DFT results

We ran DFT-PBEsol on D022-TiGa3 [I4/mmm] and found that its lattice constant a is 3.743 Å, its lattice constant c is 8.671 Å, its density is 7.026 g/cm³, its mean distance to the nearest neighbour is 2.647 Å, its shortest distance from Ga to its first shell of neighbours is 2.647 Å and its longest distance from Ga to its first shell of neighbours is 2.864 Å. Measurements on TiGa3 (I4/mmm) find a = 3.789, c = 8.734 Å (diffraction). We ran DFT-PBEsol on Zr₂TiNbC₂Si₂ [Pmm2, No. 25] (under biaxial strain of -0.8% in the (010) plane) and found that its density of states within about 0.2 eV of the Fermi level is 0.491 states/eV per atom, its energy relative to the unstrained cell is 1.944 meV/atom and its mean in-plane stress, positive in tension is -2.590 GPa.